First-principles data

Y₂ZnAlC in P4/mmm by PBEsol -> heat of formation -0.34 eV/atom
Co₂NiCdN in P4/mmm, fixed Co₂NiZnN cell by r2SCAN -> magnetization M 0.59 Bohr magnetons per atom
ferroelectric orthorhombic HfO₂ by PBEsol -> atomic volume 10.9 A^3/atom; vs measured: HfO2 (P21/c): volume = 11.53 Å³/atom (diffraction)
Lu₂RuNi₃ in R3̄m, under biaxial strain of -3.6% in the (101̄0) plane by r2SCAN (remark: without LO-TO splitting) -> top zone-centre optical mode 319 1/cm
Sc₂N in R3̄m by r2SCAN -> density 3.578 g/cm3, ⟨dNN⟩ 2.225 Å, lattice constant a 3.222 Å, c-axis lattice parameter 32.19 Å, closest interatomic contact involving scandium 2.224 Å
BaNiRhGe₂ in I4̄m2 by SevenNet-l3i5 (machine-learned potential) (remark: doubtful: it relaxed to a cell whose proportions differ from the given one's by over 8%) -> atomic volume 21.4 A^3/atom
Hf4C3O in Cmmm by HSE06 -> calculated electronic band gap 0.00 eV
ZrVSn in I4/mmm by PBEsol -> atomic volume 19.1 A^3/atom